How well do first-principles methods describe tetragonal Ba2YCu3O6?

Néel temperature. Calculations give 226 K with r²SCAN. Experiment gives 400 K (approximate, Cu(2) plane sites), 420 K (by neutron diffraction, on coaligned single crystals) and 415 K (3D ordering).

Band gap. Calculations give 0.88 eV with r2SCAN+U, 0.20 eV with r2SCAN+rVV10, 0.00 eV with mBEEF, 2.34 eV with HSE, 0.00 eV with PW91, 0.11 eV with r²SCAN, 0.00 eV with GGA-PBE, 0.00 eV with SCAN and 0.00 eV with GGA-PBEsol. In the lab it is 1.5 eV (optical gap, single crystal, 300 K, approximate absorption edge, reflectance-derived optical conductivity).

Lattice constant c. Calculations give 11.92 Å with r²SCAN and 12.15 Å with GGA-PBE. Experiment gives 11.819 Å (tetragonal, powder diffraction).

Static dielectric constant. Calculations give 17.7 with PBEsol+U and 15.3 with r2SCAN+U, with HSE06's ε∞. In the lab it is 20 (approximate value).

Density. Calculations give 6.13 g/cm³ with r²SCAN, 5.924 g/cm³ with GGA-PBE, 6.22 g/cm³ with r2SCAN+rVV10 and 6.12 g/cm³ with r2SCAN+U. In the lab it is 6.19 g/cm³ (tetragonal oxygen-defect perovskite, single crystal, X-ray density from cell, single-crystal X-ray diffraction).

Bulk modulus. Calculations give 105 GPa with r²SCAN and 107 GPa with r2SCAN+U. In the lab it is 125 GPa (tetragonal, high-pressure X-ray diffraction).